## SrCa₃Ag₆Ga₂ in R3m, #160
PET-OMat-S (machine-learned potential) results
volume per atom: 22.7 Å³/atom

## Rb₂YScSe₄ in P2/m, #10
AM05 results
volume per atom: 28.7 Å³/atom

## Cs₂CoS₂F in P-3m1, #164, under uniaxial strain of +1.5% in the [0001] direction
DFT (LDA) results
volume per atom: 20.7 Å³/atom

## Ti₄PdAu in Cmmm, #65
HISS results
volume per atom: 16.3 Å³/atom

## VTe₂ in P6₃mc, #186
r²SCAN+D3(BJ) results
volume per atom: 26.1 Å³/atom
experiment: VTe2 (C2/m): volume = 24.47 Å³/atom (diffraction)

## CsKBr2 in Fm-3m
LAK results
volume per atom: 36.6 Å³/atom

## Zr₃Zn in I4/mmm, #139
DFT-HSE06 results
volume per atom: 20.7 Å³/atom

## Hg2Zn2STe3 in Pm
DFT-r2SCAN results
volume per atom: 29.5 Å³/atom

## K₂HgBr₃Cl in Cm, #8
DFT (LDA) results
volume per atom: 29.7 Å³/atom

## CdMgSSe in R3m, #160
DFT-PBEsol results
volume per atom: 25.3 Å³/atom

## Ti2NbAl9 in Fmmm
HSEsol results
volume per atom: 15.4 Å³/atom

## wurtzite ZnTe in P63mc
DFT-PBEsol results
volume per atom: 27.9 Å³/atom
experiment: volume = 27.59 Å³/atom (diffraction)

## PtNiGe₂Si₂ in R-3m, #166
DFT-PBEsol results
volume per atom: 15.6 Å³/atom

## Ta₂MoWC₂ in P3m1, #156
rSCAN results
volume per atom: 13.1 Å³/atom

## Hf2InC MAX phase in P63/mmc, at 4 GPa
DFT-PBEsol results
volume per atom: 16.8 Å³/atom

## ordered In₀.₇₅Al₀.₂₅N in P-43m, #215, ε_biax = +1% in the (001) plane
DFT-r2SCAN results
volume per atom: 14.2 Å³/atom